Simulation summary

- ordered Ga0.5Sc0.5N [P-3m1]: DFT (LDA) theoretical minimum direct band gap 2.145 eV
- CaFe2C2 [I4/mmm], at 2 GPa: DFT (r2SCAN) lattice parameter along the a axis 3.453 Å, c lattice constant 9.719 Å, volumetric mass density 5.038 g/cc, mean NN distance 2.105 Å, distance from calcium to the closest atom in its first coordination shell 2.946 Å, distance from calcium to the furthest atom in its first coordination sphere 3.453 Å
- LiAuZn2Ge [I4mm]: hybrid DFT (HSE06) (remark: without LO-TO splitting) top zone-centre optical mode 232 cm-1
- manganese telluride (MnTe) [P4/nmm], on the lattice of CoTe: rVV10 mean NN distance 2.575 Å, average of the 8 shortest interatomic distances from the Mn site 2.624 Å
- TiNb5Ir2 [P-4m2]: DFT (PBEsol) cell volume per atom 16.4 Å3/atom
- PuB2C [R-3m]: DFT (PBEsol) magnetic moment 1.16 μB per atom
- CuAu-type copper indium sulfide, +1% uniaxial strain along [110], other dimensions held: r2SCAN0 theoretical bandgap 2.08 eV; vs experiment: unstrained CuInS2 (I-42d): band gap = 1.55 eV (bulk)
- nickel trialuminide (NiAl3) [Pmmm], +1.6% biaxial strain in the (001) plane: DFT (LDA) (remark: doubtful) energy relative to the unstrained structure 2.248 meV/atom
- Sr2ScTaO6 [P4/mmm], +1% uniaxial strain along [001]: DFT (r2SCAN) energy relative to the unstrained structure 1.006 meV/atom, σ_uniaxial (tensile > 0) 2.688 GPa
- Cd4PbS5 [R3m]: evGW0@r2SCAN theoretical minimum direct band gap 2.321 eV
- HfNb2In [P4/mmm]: DFT (r2SCAN) (remark: doubtful: the cell is unstable against strain in DFT) C11 149.9 GPa, C12 191.8 GPa, C13 91.91 GPa, C33 233.3 GPa, C44 67.60 GPa
- TiSnPtS6 [P-31c]: optB88-vdW directional harmonic mean hole mass ⟨1/mh*⟩⁻¹ 1.015 m0
- Ca2CoNi3 [C2/m], +3.6% uniaxial strain along [010], other dimensions held: DFT (r2SCAN) theoretical bandgap 0.00 eV
- ordered Cd0.25Hg0.75Te [I-42m], -1% biaxial strain in the (100) plane: r2SCAN+rVV10 cell volume per atom 34.5 Å3/atom
- UCo4B [P6/mmm]: DFT (PBEsol) (remark: doubtful) cell volume per atom 11.4 Å3/atom
- Hg2Zn6S7Se [P3m1]: DFT (PBEsol) effective mass of electrons 0.11 m0
- CsKCu2C4 [P4/mmm]: DFT (r2SCAN) cell volume per atom 25.9 Å3/atom
- LiGeN [Pnma]: hybrid DFT (HSE06) theoretical bandgap 3.46 eV
- Y2Cu2O5 [P42/m]: PET-OMat-S (machine-learned potential) cell volume per atom 12.1 Å3/atom; vs experiment: Y2Cu2O5 (Pna21): volume = 13.07 Å³/atom (diffraction)
- ScIn2Se4 [R-3m]: r2SCAN+D3(BJ) ΔHf -1.04 eV atom⁻¹
- cubic potassium tantalate: DFT (PBEsol) (remark: doubtful) directional harmonic mean hole mass ⟨1/mh*⟩⁻¹ 1.452 m0
- In5AlP6 [Pm]: hybrid DFT (HSE06) ΔHf -0.38 eV atom⁻¹
- PbAg2IrF8 [P2/m]: DFT (LDA) (remark: doubtful: the smearing may have much effect on the result) largest local spin magnetic moment μ_spin 0.000 μB
- MgCd2ZnSe4 [P-42m]: HSEsol theoretical bandgap 2.08 eV
- L12 PtNi3, +2% biaxial strain in the (111) plane: PBEsol+SOC near-Fermi-level density of states (DOS, window half-width ≈ 0.2 eV) 1.695 states/eV per atom, largest local spin magnetic moment μ_spin 0.655 μB, maximum absolute local orbital moment 0.107 μB
- Ba3SnHf2O9 [P4/mmm], at 1.5 GPa: TPSS effective mass of electrons 0.44 m0
- Ba5Ga5Sn [P-6m2], +3.6% biaxial strain in the (0001) plane: DFT (PBEsol) cell volume per atom 31.0 Å3/atom
- ErTl3 [Pm-3m]: r2SCAN+rVV10 (remark: not the ground state) near-Fermi-level density of states (DOS, window half-width ≈ 0.2 eV) 2.337 states/eV per atom, mean carrier speed at the Fermi energy 2.220 10⁵ m/s, DOS spin polarization near EF -77.65 %, largest local spin magnetic moment μ_spin 2.538 μB
- Ba2PtO2F2 [I4/mmm]: DFT (PBEsol) near-Fermi-level density of states (DOS, window half-width ≈ 0.2 eV) 0.430 states/eV per atom
- Y2FeAu [P4/mmm], -0.75% biaxial strain in the (001) plane: DFT (PBEsol) (remark: doubtful) near-Fermi-level density of states (DOS, window half-width ≈ 0.2 eV) 0.768 states/eV per atom, DOS spin polarization near EF -6.44 %, largest local spin magnetic moment μ_spin 0.586 μB, energy relative to the unstrained structure -1.125 meV/atom
- HfPd2In [P4/mmm]: AM05 near-Fermi-level density of states (DOS, window half-width ≈ 0.2 eV) 0.503 states/eV per atom, mean carrier speed at the Fermi energy 4.277 10⁵ m/s
- CoAgAl2 [Fm-3m], at 10 GPa: DFT (r2SCAN) cell volume per atom 12.8 Å3/atom